Formula & Symmetry & System & Theory & Calculated lowest direct bandgap [eV] & observed \\
\hline
MgY2Te4 & P-6m2 & - & GW (G₀W₀@PBEsol) & 2.064 & - \\
14H-carborundum & - & +1.6% strain along [11-20], no Poisson relaxation & GFN1-xTB (tight binding) & 2.880 & unstrained SiC (cubic, F-43m): smallest direct gap = 6.0 eV (300 K) \\
Ba2SrSn3O9 & P4/mmm & +3% (001) biaxial strain, out-of-plane dimension fixed & GLLB-SC & 2.727 & - \\
Cd2ZnTe3 & Cmc21 & +2% (010) biaxial strain, out-of-plane dimension fixed & GGA-PBEsol & 0.638 & - \\
CSi2O6 & C222 & - & HSEsol & 7.852 & - \\
CuPt-ordered InGaAs2 & R3m & -1.5% biaxial strain in the (0001) plane & HSE & 0.560 & unstrained Ga0.5In0.5As (alloy, F-43m): band gap = 0.81 eV \\
silicon dioxide & Fd-3m & - & DFT-LDA & 5.305 & SiO2 (P42/mnm): optical gap = 8.75 eV (single crystal, 290 K, optical absorption threshold) \\
cubic lanthanum aluminum oxide & - & -3% uniaxial deformation along [110] & GGA-PBE & 3.299 & unstrained LaAlO3 (perovskite, R-3c): band gap = 5.6 eV \\
ordered RbCl0.8I0.2 & P4/mmm & pressure: 0.5 GPa & r2SCANh & 5.143 & - \\
BiCuSeO & P4/nmm & -0.8% uniaxial deformation along [100] & GGA-PBE & 0.332 & - \\
ordered Ga0.5Al0.5P0.5As0.5 & Pmm2 & -1.6% uniaxial deformation along [010] & GW (G₀W₀@PBE) & 1.918 & - \\
Pb2HfTiO6 & Pmm2 & -0.5% biaxial strain in the (100) plane & GGA-PBE & 2.368 & - \\
ordered Ba0.5Sr0.5Hf0.5Zr0.5O3 & P2/m & pressure: 6 GPa & DFT-LDA & 3.442 & - \\
rock-salt cadmium(II) sulfide & Fm-3m & - & r²SCAN & 2.316 & CdS (P63mc): band gap = 2.42 eV (bulk) \\
arsenopyrite iron sulfarsenide & - & - & HSE & 1.709 & band gap = 0.78 eV \\
ordered ZnGeAs0.5P1.5 & C2 & pressure: 1.5 GPa & SCAN & 1.482 & - \\
Mo2S3Se & P3m1 & - & GGA-PBE & 1.256 & - \\
NaMn2InS4 & I-42m & - & optB88-vdW & 1.772 & - \\
willemite-II trisilicon tetranitride & I-43d & - & PBE0 & 6.479 & Si3N4 (c (cubic), Fd-3m): band gap = 4.8 eV \\
La2YScO6 & P3m1 & - & GGA-PBE & 3.742 & - \\
InGa2AlO6 & Cm & - & GGA-PBE & 2.363 & - \\
ordered BiSbSe0.5STe1.5 & - & isolated sheet & DFT-LDA & 0.826 & - \\
ordered Hf0.5Zr0.5SiO4 & I-4m2 & pressure: 3 GPa & GGA-PBEsol & 5.234 & - \\
ordered Sr0.5Ca0.5HfO3 & P4/mmm & pressure: 2 GPa & DFT-LDA & 3.718 & - \\